Simulation summary

LDA run on GeTa2C2Sn (space group P3m1), +0.5% biaxial strain in the (0001) plane finished: lattice parameter along the a axis = 3.375 Å, c-axis lattice parameter = 10.02 Å, crystallographic density Dx = 9.700 g/cm^3, average distance from each atom to its closest neighbor = 2.156 Å, shortest C–X distance (X in the first shell) = 2.023 Å, longest C bond length in the first coordination shell = 2.122 Å
PBEsol run on C54 TiSi2 (space group Fddd) finished: lattice parameter along the a axis = 4.768 Å, b = 8.192 Å, c-axis lattice parameter = 8.508 Å, crystallographic density Dx = 4.159 g/cm^3, average distance from each atom to its closest neighbor = 2.526 Å, shortest Si–X distance (X in the first shell) = 2.520 Å; vs expt.: a = 4.8, b = 8.27, c = 8.55 Å (quoted from Rosenkranz and Frommeyer, on the paper's own axes), density 3.9 g/cm³ (orthorhombic)
PBEsol run on Tl2BiSbSe4 (space group C2/m) finished: lattice parameter along the a axis = 14.94 Å, b = 4.197 Å, c-axis lattice parameter = 7.270 Å, crystallographic density Dx = 7.789 g/cm^3, average distance from each atom to its closest neighbor = 2.966 Å, β angle of the conventional unit cell = 99.31 °
LDA run on HFeSe2 (space group Pnnm), +3% biaxial strain in the (100) plane finished: lattice parameter along the a axis = 5.027 Å, b = 5.915 Å, c-axis lattice parameter = 3.686 Å, crystallographic density Dx = 6.508 g/cm^3, average distance from each atom to its closest neighbor = 1.872 Å, shortest Se–X distance (X in the first shell) = 1.702 Å
PBEsol run on ordered In0.5Ga0.5P0.5Sb0.5 (space group P3m1) finished: lattice parameter along the a axis = 4.225 Å, c-axis lattice parameter = 6.959 Å, crystallographic density Dx = 5.206 g/cm^3, average distance from each atom to its closest neighbor = 2.482 Å, shortest Sb–X distance (X in the first shell) = 2.617 Å, longest Sb bond length in the first coordination shell = 2.821 Å
PBEsol run on Nd2ZnTiO6 (space group P4/mmm), pressurized to 15 GPa finished: lattice parameter along the a axis = 3.764 Å, c-axis lattice parameter = 7.672 Å, crystallographic density Dx = 7.604 g/cm^3, average distance from each atom to its closest neighbor = 2.016 Å, shortest Zn–X distance (X in the first shell) = 1.882 Å, longest Zn bond length in the first coordination shell = 1.974 Å
PBEsol run on B2NP (space group P3m1) finished: lattice parameter along the a axis = 2.875 Å, c-axis lattice parameter = 4.853 Å, crystallographic density Dx = 3.183 g/cm^3, average distance from each atom to its closest neighbor = 1.689 Å
r²SCAN run on chalcopyrite silver selenogallate (space group I-42d) finished: lattice parameter along the a axis = 6.009 Å, c-axis lattice parameter = 11.01 Å, crystallographic density Dx = 5.604 g/cm^3, average distance from each atom to its closest neighbor = 2.480 Å; vs expt.: a = 5.985, c = 10.9 Å (chalcopyrite, 298 K), density 5.84 g/cm³ (chalcopyrite, X-ray)